Q: What does HSE06 give for In3AlGaP2As3 in Pm (-2.4% uniaxial strain along [001])?
A: The V/N is 25 Å³ per atom.

Q: What does r²SCAN give for IrRu7 in Fm-3m?
A: The V/N is 14 Å³ per atom.

Task: estimate the rVV10 result for ZrTa₂VS₈ in No. 10.
Answer: V/N 20 Å³ per atom

Experiment gives unstrained Mo2B (I4/mcm) a volume of 12.15 Å³/atom (diffraction).
Task: estimate the PBEsol result for CuAl2-type Mo₂B (biaxial ε∥ = -0.5%, (001) plane).
Answer: V/N 12 Å³ per atom

Q: What does PBEsol give for Ni₃In₂Se₂ shandite?
A: The V/N is 17 Å³ per atom.

Q: What does r²SCAN give for ZnAl₂SnN₄ in No. 8?
A: The V/N is 12 Å³ per atom.

In experiments on unstrained YTaO4 (P2/c), the volume is 12.25 Å³/atom (diffraction).
Task: estimate the r²SCAN result for YTaO₄ in No. 36 (uniaxially strained by +1.5% along [001]).
Answer: V/N 13 Å³ per atom

Q: What does r2SCAN+rVV10 give for LaYScAlO6 in R3?
A: The V/N is 12 Å³ per atom.

Q: What does MACE-MPA-0 (machine-learned potential) give for Y2CoIr2Rh in C2/m?
A: The V/N is 18 Å³ per atom.

Task: estimate the r²SCAN result for AuAlO₂ in No. 33.
Answer: V/N 14 Å³ per atom

Task: estimate the TM result for WCr₂PtN in No. 123.
Answer: V/N 12 Å³ per atom

Task: estimate the rev-vdW-DF2 result for Hf₃PtSe₇Te in No. 156.
Answer: V/N 25 Å³ per atom

Q: What does HSE06+D3(BJ) give for CS₂ in No. 194 (under 1.5 GPa pressure)?
A: The V/N is 12 Å³ per atom.

Task: estimate the BLYP result for Ca₂Au₅Al₂ in No. 123 (biaxial ε∥ = -0.5%, (100) plane).
Answer: V/N 22 Å³ per atom

As measured, CClN (Pmmn) has a volume of 21.63 Å³/atom (diffraction).
Q: What does r2SCAN+D3(BJ) give for CClN in No. 44?
A: The V/N is 22 Å³ per atom.

Q: What does r²SCAN give for Li₂MgZrSeS₃ in No. 6?
A: The V/N is 19 Å³ per atom.

Task: estimate the MACE-MPA-0 (machine-learned potential) result for La₅CoSn in No. 123 (biaxial ε∥ = -3.6%, (001) plane).
Answer: V/N 28 Å³ per atom

In the lab, UCoGa5 (P4/mmm) shows a volume of 17.24 Å³/atom (diffraction).
Task: estimate the HSE06 result for UCoGa5 in P4/mmm.
Answer: V/N 17 Å³ per atom

Q: What does PBEsol give for Mg₂NiAl in No. 194 (uniaxially strained by +0.75% along [11̄00])?
A: The V/N is 17 Å³ per atom.

Experimentally, Na3AlF6 (P21/c) at ambient pressure has a volume of 11.75 Å³/atom (diffraction).
Task: estimate the r²SCAN result for Na₃AlF₆ in No. 139 (under 20 GPa pressure).
Answer: V/N 11 Å³ per atom

Q: What does PBEsol give for Rb4HfSe4 in I-42m (+1.5% biaxial strain in the (001) plane)?
A: The V/N is 49 Å³ per atom.

Task: estimate the PET-OMat-S (machine-learned potential) result for MnCoB₂ in No. 26.
Answer: V/N 8 Å³ per atom

Q: What does rev-vdW-DF2 give for VW₂S₆ in No. 8?
A: The V/N is 17 Å³ per atom.

Task: estimate the r²SCAN result for Ru₃CuGa₄ in No. 166 (under 12 GPa pressure).
Answer: V/N 13 Å³ per atom